Computed values

[r2SCAN+rVV10] hexagonal ordered Ge0.5Si0.5As (space group P63/mmc): volume = 23.3 Å³/atom
[DFT (r2SCAN)] rhombohedral InAc3O6 (space group R-3): volume = 18.4 Å³/atom
[DFT (r2SCAN)] PtGe2 (space group Fm-3m): volume = 18.1 Å³/atom; vs measured: PtGe2 (Pnnm): volume = 17.39 Å³/atom (diffraction)
[r2SCAN+rVV10] Th3P4-type La3Se4: volume = 26.6 Å³/atom; vs measured: volume = 26.45 Å³/atom (diffraction)